Calculations on Sr4CeTh3P8 (space group R-3m) with HSE06 hybrid DFT yield a calculated band gap with spin-orbit coupling of 0.89 eV.
Calculations on Bi2Pb6Po2S7 (space group R-3m, No. 166) with r²SCAN+rVV10 yield a calculated least direct gap of 0.53 eV and a calculated band gap with spin-orbit coupling of 0.00 eV.
With r²SCAN+rVV10, we obtain for K2TlSnCl5 (space group Cmc21) a mean Bader basin volume (K) of 22.1 Å³, a mean Bader basin volume (Tl) of 32.0 Å³, a mean Bader basin volume (Sn) of 22.5 Å³ and a mean Bader basin volume (Cl) of 32.3 Å³.
Calculations on GaAlP2O8 (space group C2, No. 5) with HSE06 hybrid DFT yield a calculated band gap of 6.98 eV.
With r²SCAN+U, we obtain for FrMnSe2O8 (space group C2/m, No. 12) a mean electron effective mass of 2.70 m_e.
Calculations on Zr6AgN4 (space group Cmcm, No. 63) with r2SCAN meta-GGA yield a states at the Fermi level of 0.39 per eV per atom.
With r²SCAN+rVV10, we obtain for C28H38Cl2Cu2N2P2PtS2 (space group P-1, No. 2) an elastic constant (C45) of 2.6 GPa, an elastic constant (C46) of 2.2 GPa and an elastic constant (C56) of 2.5 GPa.
Calculations on GaIn2Y6 (space group P-62m, No. 189) with r2SCAN meta-GGA yield a formation energy of -0.52 eV/atom.
With r²SCAN with spin–orbit coupling, we obtain for Sc2S3-type lutetium sesquiselenide a valence split off energy of 0.46 eV, a valence spin splitting of 0.00 meV, a valence spin splitting coefficient α of 0.00 eV Å, a conduction spin splitting of 0.00 meV and a conduction spin splitting coefficient α of 0.00 eV Å.
With r2SCAN meta-GGA, we obtain for Ga3PtSc3 (space group C2/m, No. 12) a states at the Fermi level per eV per atom of its element (Sc 3d) of 0.71, a states at the Fermi level per eV per atom of its element (Pt 5d) of 0.20, a states at the Fermi level per eV per atom of its element (Ga 4s) of 0.015 and a states at the Fermi level per eV per atom of its element (Ga 4p) of 0.27.
With r2SCAN meta-GGA, we obtain for RbRu2(P2O7)2 (space group P-1) a mean electron effective mass of 8.70 m_e.
Calculations on Rb3BiCl6 (space group P21/c) with r²SCAN+rVV10 yield an electrons per atom (filled shells, Rb 4p) of 6.0, a band centre from the valence band top (filled shells, Rb 4p) of -8.84 eV, an electrons per atom (filled shells, Bi 6s) of 2.0, a band centre from the valence band top (filled shells, Bi 6s) of -8.56 eV, an electrons per atom (filled shells, Bi 6p) of 1.8 and an electrons per atom (filled shells, Cl 3p) of 5.6.
Calculations on SnInPd4Sc2 (space group R-3m, No. 166) with r2SCAN meta-GGA yield an absorption of a small sphere in water (400 to 700 nm) of 21 μm²/μm³ and an absorption of a small sphere in water (700 to 1350 nm) of 6.2 μm²/μm³.
With r2SCAN meta-GGA, we obtain for Bi2PdZr6 (space group P-62m, No. 189) a mean Bader charge (Zr) of 0.96 e, a mean Bader charge (Pd) of -2.35 e and a mean Bader charge (Bi) of -1.70 e.
Calculations on monoclinic sodium metathioantimonite (space group C2/c, No. 15) with r2SCAN meta-GGA yield a distance to the next valence band of 0.77 eV.
With r²SCAN+rVV10, we obtain for AcAg2NaCl6 (space group R3, No. 146) an electrons per atom (filled shells, Ag 4d) of 9.9, a band centre from the valence band top (filled shells, Ag 4d) of -1.92 eV, an electrons per atom (filled shells, Ac 6d) of 1.5, an electrons per atom (filled shells, Ac 5f) of 0.4, a band centre from the valence band top (filled shells, Ac 5f) of -2.66 eV and an electrons per atom (filled shells, Cl 3p) of 5.5.
Calculations on Y4MgAl12 (space group Im-3m) with r2SCAN meta-GGA yield a wavelength (dip in reflectance) of 610 nm and a reflectance (dip in reflectance) of 63 %.
Calculations on TiNiFrOF5 (space group Imma, No. 74) with r²SCAN+U yield a quadrupole coupling size (O) of 0.106 MHz and a highest NQR line (O) of 0.032 MHz.
Experimentally, Mg (P63/mmc) has a volume of 23.24 Å³/atom (diffraction). With r2SCAN meta-GGA, we obtain for bcc elemental magnesium a volume of 22.5 Å³/atom.
Calculations on ZnRh2Ta (space group I4/mmm, No. 139) with r2SCAN meta-GGA yield a permittivity at 633 nm (ε1) of 15 and a permittivity at 633 nm (ε2) of 22.
Calculations on La2Au4AlGe3 (space group P-4m2) with r2SCAN meta-GGA yield a calculated band gap with spin-orbit coupling of 0.00 eV.
With HSE06 hybrid DFT, we obtain for La8InAl7O24 (space group Pm-3m) a calculated band gap of 4.69 eV.
Calculations on Co2PbF8 (space group I-42m, No. 121) with r²SCAN+U shifted to the HSE06 gap yield a refractive index at long wavelengths of 1.76, an electronic permittivity of 3.11, a refractive index at 589 nm of 1.82, a birefringence at long wavelengths of 0.039, a birefringence at 589 nm of 0.048 and a Abbe number of 17.
Calculations on H3O4SCl (space group Pnma, No. 62) with r²SCAN with spin–orbit coupling yield a r2SCAN gap with the coupling of 5.13 eV.